First-principles data

formula  space group  system  method  remark  volume per atom [Å³ per atom]  experimental value
Sc2MnAgC  P4/mmm, #123  -  revTPSS  -  15.9  -
HfRh3B  Pm-3m, #221  -  MACE-MPA-0 (machine-learned potential)  -  13.9  -
Pt2Ni3TiAl6  Amm2, #38  uniaxially strained by +0.75% along [100]  SevenNet-0 (machine-learned potential)  doubtful: it relaxed to a cell whose proportions differ from the given one's by over 8%  13.6  -
WV4C5  P3m1, #156  -  r2SCAN meta-GGA  -  10.5  -
WNi7  P-6m2  +3% uniaxial strain along [1-100]  DFT (PBEsol)  -  11.1  -
Co3Pt8  C2/m, #12  -  SevenNet-l3i5 (machine-learned potential)  -  14.6  -
BaMoS4  I4_1/a, #88  -  PET-OMat-S (machine-learned potential)  -  29.1  -
La2CoAlO6  R-3, #148  -  r2SCAN meta-GGA  -  10.9  -
Li2PbGeSe4  I-42m, #121  -  mBEEF  doubtful: it relaxed to a cell whose proportions differ from the given one's by over 8%  24.3  -
Au6InO8  Fm-3m, #225  -  vdW-DF3-opt1  -  16.5  -
Ag2Sb2MnSe6  C2/m, #12  -  HSE06 hybrid DFT  -  24.1  -
WMoCr2C2  Pm, #6  -  rMS-RPBEl  -  11.1  -
Lu2BiO2  I4/mmm, #139  -  HSE06 hybrid DFT  -  19.2  -
InGaAl2N4  P3m1, #156  -  DFT-LDA  -  11.7  -
RbZn4As3  P4/mmm, #123  -  DFT (PBEsol)  -  21.7  volume = 22.52 Å³/atom (200 K, diffraction)
HfVO4  C2/m  -  DFT (PBEsol)  -  12.8  -